Calculated properties

Compound	Space group	System	expt.	Method	Remark	Result
Ba<sub>2</sub>HF<sub>3</sub>	Pn-3m, cubic	-	-	DFT-r2SCAN	-	formation energy -3.29 eV/atom
Co<sub>6</sub>Ni<sub>4</sub>Pd<sub>3</sub>Cu<sub>11</sub>	P4mm, tetragonal	-	-	DFT-r2SCAN	-	shear modulus 71 GPa; Young's modulus 189 GPa
Cu<sub>5</sub>InO<sub>4</sub>	P2/c, monoclinic	-	-	r2SCAN+rVV10	-	calculated least direct gap 0.20 eV
chalcopyrite CuAlS<sub>2</sub>	-	-	volume 18.38 Å³/atom (diffraction)	r2SCAN, at 300 K with vibrations	-	volume at 300 K with vibrations by r2SCAN 18.55 Å³ per atom
HgGa<sub>2</sub>S<sub>2</sub>	P3m1, trigonal	-	-	r2SCAN+rVV10	-	formation energy -0.37 eV/atom
Mn3Si2O10	Pnnm	-	-	r2SCAN+U	-	bulk modulus 275 GPa
BaLaO<sub>2</sub>	R-3m, rhombohedral	-	-	DFT-r2SCAN	the magnetic order is undecided	net magnetic moment 0.01 μB/atom
SnCF<sub>8</sub>	P2<sub>1</sub>/c, monoclinic	-	-	r2SCAN+rVV10	-	volume 12.7 Å³/atom
KBa<sub>2</sub>Be<sub>2</sub>(BC<sub>4</sub>O<sub>12</sub>)(CO<sub>3</sub>)<sub>2</sub>	C2, monoclinic	-	-	DFT-HSE06	-	volume 12.7 Å³/atom
Bi<sub>4</sub>Ni<sub>6</sub>O<sub>19</sub>	I23, cubic	-	-	DFT-r2SCAN	-	calculated band gap 0.00 eV
ZnHfRuO<sub>6</sub>	P-31c, trigonal	-	-	DFT-r2SCAN	-	formation energy -1.92 eV/atom
Cu<sub>2</sub>ZnGe<sub>2</sub>	P3m1, trigonal	-	-	DFT-r2SCAN	-	volume 16.5 Å³/atom
SrTiSi<sub>4</sub>N<sub>7</sub>	P6<sub>3</sub>mc, hexagonal	u: 4.4, double counting: following, bands: pbesol, kelvin: 600	-	PBEsol+DMFT at 600 K with U = 4.4 eV	-	magnetic ions' share of the states at the poorer edge of the gap by DMFT, taken as 0 if there is no gap or a wide band sets it 80 %
La<sub>2</sub>Cu<sub>2</sub>O<sub>5</sub>	Pnma, orthorhombic	-	-	r2SCAN+U	-	net magnetic moment 0.00 μB/atom
Ta<sub>3</sub>AgSi	Pc, monoclinic	-	-	DFT-r2SCAN	-	density 13.36 g/cm³; energy above competing phases 118 meV/atom; cohesive energy 6.55 eV/atom; states at Fermi level 0.58 per eV per atom
Mn<sub>3</sub>Ru	P4/mmm, tetragonal	-	-	DFT-r2SCAN	-	largest atomic moment 3.69 μB; magnetisation 0.86 T; size of the spin polarisation at Fermi level 39 %
CuFeO2	P42/mmc	-	CuFeO2 (R-3m): volume 11.41 Å³/atom (diffraction)	r2SCAN+U	-	volume 14.2 Å³/atom
TiV<sub>2</sub>O<sub>5</sub>	Cmcm, orthorhombic	-	-	r2SCAN+U	-	formation energy -2.81 eV/atom
TaW<sub>4</sub>C<sub>5</sub>	Amm2, orthorhombic	(053) surface	-	DFT-r2SCAN	-	surface energy 3.69 J/m2
SnGeSiS<sub>6</sub>	P1, triclinic	-	-	r2SCAN+rVV10	-	density 3.30 g/cm³; energy above competing phases 6 meV/atom; cohesive energy 3.98 eV/atom
Nb<sub>2</sub>Se	C2/m, monoclinic	-	-	the RPA on the bulk modulus (on r2SCAN's orbitals)	-	bulk modulus by the RPA 131 GPa
PrY3H6	P-3m1	-	-	r2SCANh	-	formation energy -0.72 eV/atom
Ba<sub>2</sub>CaRuSb<sub>3</sub>	P1, triclinic	-	-	DFT-r2SCAN	-	formation energy -0.94 eV/atom
Nb<sub>3</sub>NiSi<sub>2</sub>	P2<sub>1</sub>/m, monoclinic	-	-	DFT-r2SCAN	-	volume 14.9 Å³/atom
Ag<sub>4</sub>PtSe<sub>3</sub>	P2<sub>1</sub>/c, monoclinic	-	-	r2SCAN+rVV10	-	density 8.89 g/cm³; energy above competing phases 54 meV/atom; cohesive energy 3.52 eV/atom
Sc<sub>2</sub>MnAlBi	P2<sub>1</sub>, monoclinic	-	-	r2SCAN+rVV10	-	net magnetic moment 0.00 μB/atom
Ni<sub>2</sub>InAlO<sub>5</sub>	Cm, monoclinic	-	-	r2SCAN+U	-	net magnetic moment 0.06 μB/atom
ZrMnSi	Pnma, orthorhombic	-	-	DFT-PBEsol	-	shear modulus 90 GPa; Young's modulus 227 GPa
Zr<sub>2</sub>TiN<sub>4</sub>	Pnma, orthorhombic	-	-	PET-MAD, harmonic, on a structure that the potential relaxed and DFT didn't	-	lowest optical phonon at Γ (negative if imaginary) by a learned potential 59 cm⁻¹; highest phonon at Γ without the LO shift by a learned potential 730 cm⁻¹; lowest phonon among the waves that double the cell (negative if imaginary) by a learned potential 44 cm⁻¹; most imaginary phonon (negative, or 0 if there is none) by a learned potential 0 cm⁻¹; top of the phonon spectrum by a learned potential 732 cm⁻¹; mean phonon frequency by a learned potential 387 cm⁻¹
NiAlGe<sub>2</sub>	R-3m, rhombohedral	-	-	DFT-r2SCAN	-	formation energy -0.19 eV/atom
Mg<sub>3</sub>InN<sub>3</sub>	P-31m, trigonal	-	-	DFT-r2SCAN	-	net magnetic moment 0.00 μB/atom
Ca<sub>2</sub>SnS<sub>4</sub>	P2/m, monoclinic	-	-	r2SCAN+rVV10	-	bulk modulus 61 GPa